Crystal & Space group & Case & Method & Remark & Result & measured \\
\hline
BiCuPdSn & Pmm2 & - & PBE & - & density 9.591 g/cm³; mean distance to the nearest neighbour 2.727 Å; lattice constant a 4.256 Å; lattice constant b 5.536 Å; lattice constant c 7.314 Å; mean distance from the Pd site to its 8 nearest neighbours 2.810 Å & - \\
GePb$_{2}$Se$_{3}$ & P3m1 & P3m1 order with 17% unlike pairs & revPBE & doubtful: it includes the strain energy of another functional's geometry & energy relative to the P-3m1 order with 33% unlike pairs 2.560 meV/atom & - \\
InNbO$_{4}$ & Cmmm & on the lattice of BiNbO4 & PBEsol & - & hole mass (harmonic mean over directions) 2.319 m_e & - \\
ordered BaZr$_{0.5}$Ti$_{0.5}$O$_{3}$ & P4/mmm & -0.8% biaxial strain in the (100) plane & PBEsol & - & energy relative to the unstrained cell 2.005 meV/atom; mean in-plane stress, positive in tension -2.865 GPa & - \\
HfZrVN3 & Imm2 & - & PBE & - & density of states within about 0.2 eV of the Fermi level 0.413 states/eV per atom & - \\
Cl$_{6}$CsCuInRb & F-43m & - & PET-MAD-S 1.6 (machine-learned potential) & - & energy of formation -1.63 eV/atom & - \\
orthorhombic perovskite AlO$_{3}$Sc & - & -1.5% biaxial strain in the (010) plane & LDA & - & calculated band gap 4.83 eV & - \\
CdZnTe2 & R3m & -2.25% biaxial strain in the (0001) plane, other dimensions held & PBEsol & - & energy relative to the unstrained cell 10.59 meV/atom; mean in-plane stress, positive in tension -2.522 GPa & - \\
ordered Al$_{0.5}$Ga$_{0.5}$As & P-4m2 & on the lattice of AlGaP2 & LDA & - & lowest optical phonon at the zone centre (negative if imaginary) 56.31 cm⁻¹ & - \\
Se$_{2}$V & - & freestanding sheet, -3% uniaxial strain along a shortest lattice vector & PBEsol & - & work function 5.03 eV & - \\
orthorhombic GeS & - & - & rVV10 & - & density 3.912 g/cm³; mean distance to the nearest neighbour 2.486 Å; lattice constant a 10.81 Å; lattice constant b 3.724 Å; lattice constant c 4.417 Å; shortest distance from Ge to another atom 2.486 Å & density = 4.2 g/cm³ (orthorhombic, B16 type), a = 10.47, b = 3.641, c = 4.297 Å (diffraction, on the paper's own axes) \\
C$_{2}$GePb$_{3}$ & P3m1 & - & r2SCAN+rVV10+SOC & - & calculated band gap 0.00 eV & - \\
marcasite FeS$_{2}$ & - & -2% biaxial strain in the (001) plane & PBE & - & lowest optical phonon at the zone centre (negative if imaginary) 206.9 cm⁻¹ & - \\
Ba$_{2}$FeNbO$_{6}$ & P4/mmm & +1.5% biaxial strain in the (001) plane & PBE & - & net moment 0.42 μB/atom & - \\
LiZnP & F-43m & - & PBEsol+D3 & - & bulk modulus 71 GPa & - \\
zinc-blende BP & - & - & PW91 & - & calculated smallest direct gap 3.456 eV & BP (F-43m): smallest direct gap = 4.25 eV (film, photo- and electroreflectance) \\
SnGeSe4 & - & sheet, -1.2% biaxial strain in its plane & PBEsol & - & energy relative to the unstrained cell 3.560 meV/atom; mean in-plane stress, positive in tension -1.168 N/m & - \\
Ge$_{2}$Ni$_{2}$Y & I4/mmm & - & WC & - & volume 15.7 Å³/atom & - \\
matlockite (PbFCl) & P4/nmm & at 1 GPa & r2SCAN & - & mean electron mass 0.43 m_e & - \\
Ag$_{3}$AsSe$_{3}$ & R3c & - & SCAN & doubtful & mean electron mass 0.37 m_e & - \\
3C-CSi & - & +1% biaxial strain in the (001) plane & PBEsol & - & density 3.175 g/cm³; mean distance to the nearest neighbour 1.896 Å; shortest distance from C to its first shell of neighbours 1.896 Å; longest distance from C to its first shell of neighbours 1.896 Å; strain normal to the (001) plane -0.713 % & unstrained CSi (3C, F-43m): density = 3.21 g/cm³ \\
PdPtS$_{4}$ & - & freestanding sheet, -3% biaxial strain in its plane & PBE0@PBE & - & electron affinity 4.59 eV & - \\
O$_{8}$SiSn$_{2}$W & R3m & - & r2SCAN & - & energy of formation -1.92 eV/atom & - \\
Os$_{2}$Zr & P6$_{3}$/mmc & at 1.5 GPa & r2SCAN & - & change in volume -0.523 % & - \\
PbO & - & sheet, +1.5% biaxial strain in its plane & PBE & - & ionization energy 4.44 eV & - \\
ordered Hf$_{0.5}$Ti$_{0.5}$SeTe & - & freestanding sheet & r2SCAN+rVV10 & - & density of states within about 0.2 eV of the Fermi level 0.332 states/eV per atom & - \\
Cd3Zn3STe5 & Cm & -0.5% biaxial strain in the (001) plane & PBEsol & - & volume 29.0 Å³/atom & - \\
SnGeBi4S8 & - & sheet & LDA & - & electron affinity 5.41 eV & - \\
Nb$_{3}$O$_{8}$Ru & Immm & - & MACE-MPA-0 (machine-learned potential) & - & shear modulus (Hill average) 72.59 GPa; Young's modulus (Hill average) 196.4 GPa; Poisson's ratio (Hill average) 0.353; longitudinal speed of sound in a polycrystal 7.360 km/s; transverse speed of sound in a polycrystal 3.508 km/s; elastic Debye temperature 514.4 K & - \\
Ba$_{2}$O$_{6}$SnZr & Fm-3m & - & PBE & - & volume 14.8 Å³/atom & - \\
Hf3ZrS6Se2 & Pm & +1.5% biaxial strain in the (001) plane & LDA & - & hole mass (harmonic mean over directions) 0.502 m_e; energy relative to the unstrained cell 5.080 meV/atom; mean in-plane stress, positive in tension 2.503 GPa & - \\
Ga2LuAlO6 & R3 & -1% uniaxial strain along [0001] & RPBE & - & calculated band gap 3.37 eV & - \\